TcNa$_2$FCl$_5$ (I4mm) was studied in PBEsol, where its volume equals 21.7 Å³/atom.
Within HSE06+D3(BJ), TaSnTiS$_6$ (R3) is found to have a volume of 19.9 Å³/atom.
Ge$_3$Sn$_4$C$_3$ (R3m) (at 5 GPa) was studied in r2SCAN, where its volume equals 18.1 Å³/atom.
Within HSE06, AgScCa$_2$S$_4$ (P2/m) is found to have a volume of 21.1 Å³/atom.
Within SCAN+rVV10, cubic ScB$_{12}$ is found to have a volume of 7.7 Å³/atom. In the lab, it shows a volume of 7.80 Å³/atom (diffraction).
calcium-ferrite-type Ga$_2$CaO$_4$ (Pnma) was studied in GFN1-xTB (tight binding), where its volume equals 10.6 Å³/atom. Measurements on Ga2CaO4 (P21/c) find a volume of 13.29 Å³/atom (diffraction).
C$_4$H$_8$N$_2$O$_2$Se (P$\bar{1}$) was studied in PET-OMat-S+D3(BJ) (machine-learned potential), where its volume equals 9.7 Å³/atom.
Within r2SCAN, ScSrBa$_2$O$_6$ (Fm$\bar{3}$m) is found to have a volume of 17.0 Å³/atom.
NiLaO$_6$Br (P312) (ferromagnetic alignment) was studied in r2SCAN, where its volume equals 12.7 Å³/atom.
Co$_2$RuMgC (P4/mmm) ((001)-plane biaxial strain: +3%) was studied in r2SCAN (remark: doubtful: the cell isn't fully relaxed), where its volume equals 12.2 Å³/atom.
Ru2Co4Ag (R3m) was studied in MACE-MPA-0 (machine-learned potential), where its volume equals 12.9 Å³/atom.
Within r2SCAN, InCu$_4$Ca (F$\bar{4}$3m) (at 4 GPa) is found to have a volume of 15.0 Å³/atom.
Hg$_5$STe$_4$ (Imm2) ((010)-plane biaxial strain: +2%) was studied in r2SCAN, where its volume equals 34.3 Å³/atom.
TiTaSi$_3$C$_5$ (Cm) (-2% axial strain in the [001] direction) was studied in r2SCAN, where its volume equals 11.5 Å³/atom.
Within OFR2, 4H-SiC (P63mc) (started as P63mc) is found to have a volume of 10.4 Å³/atom. In experiments on SiC (24-layer polytype, R3m), the volume is 10.37 Å³/atom (diffraction).
Within PET-OMAD-S (machine-learned potential), InBiSb$_2$Te$_6$ (C2) (ordering with Imm2 symmetry, 67% of pairs unlike) (remark: doubtful) is found to have a volume of 31.0 Å³/atom.